Calculated properties

Within PBE0, BaSrZrTiO6 in Pmmm is found to have a computed bandgap of 4.49 eV.

Cu3In2AlO6 in C2/m (under uniaxial strain of +4.5% in the [001] direction, other dimensions fixed) was studied in GGA-PBE, where its computed bandgap equals 0.37 eV.

Within LDA, ScYAl2O6 in P-3m1 (at 10 gigapascals) is found to have a computed bandgap of 4.35 eV.

zinc-blende GaN in F-43m was studied in GW (G₀W₀@PBE), where its computed bandgap equals 2.94 eV. In experiments on it, the band gap is 3.3 eV (cubic).

CsPbBr3 (cesium lead bromide) in Amm2 (-1.2% [010] uniaxial strain) was studied in GGA-PBEsol, where its computed bandgap equals 1.62 eV.

LaLuO3 (lanthanum lutetium oxide) in P3m1 (+4.5% [0001]/[1-100] shear strain) was studied in HSE06@PBE (remark: doubtful: the step to a band edge, which was taken from another method's bands, may not hold here), where its computed bandgap equals 5.98 eV. In experiments on LaLuO3 (Pnma), the optical gap is 5.6 eV (at an unstated temperature, on a single crystal).

2H-tungsten diselenide was studied in GW (G₀W₀@PBE), where its computed bandgap equals 1.16 eV. In experiments on it, the band gap is 1.2 eV (2H).

alpha-nickel(II) sulfide in P6_3/mmc was studied in RPBE, where its computed bandgap equals 0.00 eV. Measurements on NiS (P63/mmc) find a band gap of 0.15 eV (hexagonal NiAs-type, low-temperature phase, single crystal, optical reflectivity).